Task: estimate the r2SCAN result for Sc₅Co₄Cu (space group P4/mmm).
Answer: density 5.686 g/cm^3, cell parameter along the c axis 16.07 Å and average Cu-site bond length (8 nearest neighbors) 2.814 Å

Q: What does r2SCAN give for PtCu₃ (space group Pmmm)?
A: The density is 12.74 g/cm^3, the mean nearest-neighbour distance is 2.545 Å, the lattice constant a is 2.701 Å, the unit-cell parameter b is 3.546 Å, the cell parameter along the c axis is 5.250 Å and the average Pt-site bond length (12 nearest neighbors) is 2.633 Å.

Q: What does r2SCAN give for MgAl₂Si₂ (space group P3̄m1)?
A: The density is 2.341 g/cm^3, the mean nearest-neighbour distance is 2.557 Å, the lattice constant a is 4.064 Å, the cell parameter along the c axis is 6.670 Å and the average Mg-site bond length (6 nearest neighbors) is 2.861 Å.
Experimentally, MgAl2Si2 (P-3m1) has a = 4.05, c = 6.74 Å (nanostructure).

Q: What does r2SCAN give for NaAuBaSe2 (space group P2/c)?
A: The density is 5.696 g/cm^3, the mean nearest-neighbour distance is 2.710 Å, the lattice constant a is 7.402 Å, the unit-cell parameter b is 5.069 Å, the cell parameter along the c axis is 8.258 Å and the β angle of the conventional unit cell is 104.2 °.

Q: What does PBEsol give for Sn4SSe2Te (space group P4mm)?
A: The density is 6.044 g/cm^3, the mean nearest-neighbour distance is 2.848 Å, the lattice constant a is 4.245 Å, the cell parameter along the c axis is 12.08 Å and the mean first-shell distance at the Sn site is 2.994 Å.

Task: estimate the r2SCAN result for ScTiNi4Al2 (space group P4/mmm).
Answer: density 6.079 g/cm^3, mean nearest-neighbour distance 2.541 Å, lattice constant a 4.182 Å, cell parameter along the c axis 5.959 Å and average Ni-site bond length (14 nearest neighbors) 2.738 Å

Q: What does r2SCAN give for Ti3Sn (space group Pm-3m) (-0.8% biaxial strain in the (001) plane)?
A: The density is 6.097 g/cm^3, the mean nearest-neighbour distance is 2.914 Å, the minimum first-shell distance around Sn is 2.914 Å, the maximum distance from Sn to its first-shell neighbors is 2.944 Å and the perpendicular strain ε⊥ along the (001) normal is 1.220 %.
Measurements on unstrained Ti3Sn (P63/mmc) find a density of 6 g/cm³.

Task: estimate the r2SCAN result for pyrite-type ZnO₂ ((001)-plane biaxial strain: -1.5%).
Answer: density 5.681 g/cm^3, mean nearest-neighbour distance 1.674 Å, minimum first-shell distance around Zn 2.067 Å, maximum distance from Zn to its first-shell neighbors 2.122 Å and perpendicular strain ε⊥ along the (001) normal 1.433 %
In the lab, unstrained ZnO2 (Pa-3) shows a density of 5.5 g/cm³.

Task: estimate the r2SCAN result for WNiSi2 (space group Cm).
Answer: density 9.693 g/cm^3, mean nearest-neighbour distance 2.489 Å, lattice constant a 8.935 Å, unit-cell parameter b 2.835 Å, cell parameter along the c axis 4.247 Å and β angle of the conventional unit cell 108.0 °

Q: What does r2SCAN give for GeTe₂ (space group Fdd2)?
A: The density is 4.747 g/cm^3, the mean nearest-neighbour distance is 2.595 Å, the lattice constant a is 13.57 Å, the unit-cell parameter b is 25.95 Å and the average Te-site bond length (2 nearest neighbors) is 2.601 Å.

Task: estimate the r2SCAN result for TiIrPtFe (space group Pmmm) (remark: doubtful).
Answer: density 14.40 g/cm^3, mean nearest-neighbour distance 2.671 Å, lattice constant a 3.683 Å, unit-cell parameter b 3.870 Å, cell parameter along the c axis 3.973 Å and average Fe-site bond length (12 nearest neighbors) 2.718 Å

Task: estimate the r2SCAN result for Ru₅Pt₃ (space group Amm2).
Answer: density 15.99 g/cm^3, mean nearest-neighbour distance 2.680 Å, lattice constant a 4.363 Å, unit-cell parameter b 5.484 Å, cell parameter along the c axis 9.467 Å and average Pt-site bond length (12 nearest neighbors) 2.719 Å

Q: What does r2SCAN give for LiPbSeI (space group R3m)?
A: The density is 6.035 g/cm^3, the mean nearest-neighbour distance is 2.937 Å, the lattice constant a is 4.275 Å, the cell parameter along the c axis is 21.91 Å and the average Li-site bond length (6 nearest neighbors) is 2.950 Å.

Task: estimate the r2SCAN+D3(BJ) result for Re₂MoS₅Se (space group Cm).
Answer: density 7.130 g/cm^3, mean nearest-neighbour distance 2.377 Å, lattice constant a 17.21 Å, unit-cell parameter b 3.092 Å, cell parameter along the c axis 6.494 Å and β angle of the conventional unit cell 107.5 °

Q: What does r2SCAN give for Ag₂MnSnS₄ (space group I4̄2m)?
A: The density is 5.258 g/cm^3, the mean nearest-neighbour distance is 2.574 Å, the lattice constant a is 7.177 Å, the cell parameter along the c axis is 6.348 Å and the average Ag-site bond length (10 nearest neighbors) is 3.093 Å.
Experiment gives Ag2MnSnS4 (agmantinite, orthorhombic, Pmn21) a density of 4.574 g/cm³ (natural mineral, from X-ray cell).

Task: estimate the r2SCAN result for GeTiO₃ (space group R3̄).
Answer: density 3.890 g/cm^3, mean nearest-neighbour distance 1.923 Å, lattice constant a 4.987 Å and average Ge-site bond length (6 nearest neighbors) 2.696 Å

Q: What does r2SCAN give for RhAsTe (space group Pca2₁)?
A: The density is 8.475 g/cm^3, the mean nearest-neighbour distance is 2.535 Å, the lattice constant a is 6.204 Å, the unit-cell parameter b is 6.218 Å, the cell parameter along the c axis is 6.206 Å and the average Te-site bond length (4 nearest neighbors) is 2.653 Å.
When RhAsTe (pyrite-type derivative) is measured, the density is 8.66 g/cm³ (298 K, X-ray density).

Q: What does r2SCAN give for In₂Sb (space group P6₃/mmc)?
A: The density is 7.143 g/cm^3, the mean nearest-neighbour distance is 3.157 Å and the average Sb-site bond length (11 nearest neighbors) is 3.353 Å.

Q: What does r2SCAN give for Ba₂HFCl₂ (space group P4̄m2)?
A: The density is 4.340 g/cm^3, the mean nearest-neighbour distance is 2.843 Å, the lattice constant a is 4.406 Å, the cell parameter along the c axis is 7.206 Å and the average Ba-site bond length (4 nearest neighbors) is 2.651 Å.

Q: What does r2SCAN give for Zr3VN4 (space group Pmm2)?
A: The density is 7.040 g/cm^3, the mean nearest-neighbour distance is 2.215 Å, the lattice constant a is 3.094 Å, the unit-cell parameter b is 5.432 Å, the cell parameter along the c axis is 5.342 Å and the average V-site bond length (6 nearest neighbors) is 2.191 Å.

Task: estimate the r2SCAN result for KLiPdF₆ (space group P312).
Answer: density 3.261 g/cm^3, mean nearest-neighbour distance 2.010 Å, lattice constant a 5.184 Å, cell parameter along the c axis 5.830 Å and average K-site bond length (6 nearest neighbors) 2.629 Å

Task: estimate the r2SCAN result for YPd2B2C (space group I4/mmm).
Answer: density 7.332 g/cm^3, mean nearest-neighbour distance 1.925 Å, lattice constant a 3.752 Å, cell parameter along the c axis 10.79 Å and average Pd-site bond length (4 nearest neighbors) 2.242 Å
In the lab, it shows a = 3.71 Å.

Q: What does r2SCAN give for Ti₂MoCu (space group P4/mmm)?
A: The density is 7.029 g/cm^3, the mean nearest-neighbour distance is 2.688 Å, the lattice constant a is 3.175 Å, the cell parameter along the c axis is 5.981 Å and the average Cu-site bond length (14 nearest neighbors) is 2.886 Å.

Q: What does r2SCAN give for CsRbK₂MgAs₂ (space group R3m)?
A: The density is 2.599 g/cm^3, the mean nearest-neighbour distance is 3.095 Å, the lattice constant a is 5.952 Å, the cell parameter along the c axis is 29.41 Å and the average Mg-site bond length (2 nearest neighbors) is 2.457 Å.

Task: estimate the r2SCAN result for BaMg₂Sb₂ (space group P3̄m1).
Answer: density 4.380 g/cm^3, mean nearest-neighbour distance 3.026 Å, lattice constant a 4.790 Å, cell parameter along the c axis 8.192 Å and average Sb-site bond length (4 nearest neighbors) 2.902 Å
As measured, it has a density of 4.47 g/cm³ (Al2CaSi2 type, X-ray density) and a = 4.768, c = 8.129 Å (polycrystal, powder X-ray diffraction).

Q: What does PBEsol give for GdPdZn₂Al (space group Imm2)?
A: The density is 7.754 g/cm^3, the mean nearest-neighbour distance is 2.617 Å, the lattice constant a is 3.922 Å, the unit-cell parameter b is 4.085 Å, the cell parameter along the c axis is 11.27 Å and the average Gd-site bond length (16 nearest neighbors) is 3.274 Å.

Task: estimate the r2SCAN result for NiPtF₆ (space group R3̄).
Answer: density 6.422 g/cm^3, mean nearest-neighbour distance 1.954 Å, lattice constant a 4.915 Å, cell parameter along the c axis 13.64 Å and average Pt-site bond length (6 nearest neighbors) 1.951 Å
Measurements on it find a density of 6.35 g/cm³ (LiSbF6 type, powder) and a = 4.93, c = 13.68 Å (diffraction).

Task: estimate the r2SCAN result for Rb3AuI4 (space group Cmmm).
Answer: density 4.004 g/cm^3, mean nearest-neighbour distance 3.148 Å, lattice constant a 10.84 Å, unit-cell parameter b 13.73 Å, cell parameter along the c axis 5.354 Å and average Au-site bond length (6 nearest neighbors) 3.585 Å

Task: estimate the r2SCAN result for Ti₂CN (space group Pnnm).
Answer: density 5.129 g/cm^3, mean nearest-neighbour distance 2.129 Å, lattice constant a 5.126 Å, unit-cell parameter b 5.166 Å, cell parameter along the c axis 2.977 Å and average Ti-site bond length (6 nearest neighbors) 2.145 Å

Task: estimate the r2SCAN result for CoSi (space group P6₃/mmc).
Answer: density 5.961 g/cm^3, mean nearest-neighbour distance 2.301 Å, lattice constant a 3.351 Å, cell parameter along the c axis 4.986 Å and smallest separation between any cobalt atom and another atom 2.301 Å
Experiment gives CoSi (FeSi type, P213) a density of 6.571 g/cm³ (X-ray).

Q: What does r2SCAN give for V2Ru2PtAu3 (space group Fmmm) (remark: doubtful)?
A: The density is 14.85 g/cm^3, the lattice constant a is 7.665 Å, the unit-cell parameter b is 7.733 Å, the cell parameter along the c axis is 8.227 Å, the avg. distance from Pt to its 12 NNs is 2.785 Å and the avg. distance from Au to its 12 NNs is 2.785 Å.

Task: estimate the PBEsol result for AgBS2 (space group Cc) (at 4 GPa).
Answer: density 4.469 g/cm^3, mean nearest-neighbour distance 1.955 Å and mean first-shell distance at the S site 1.810 Å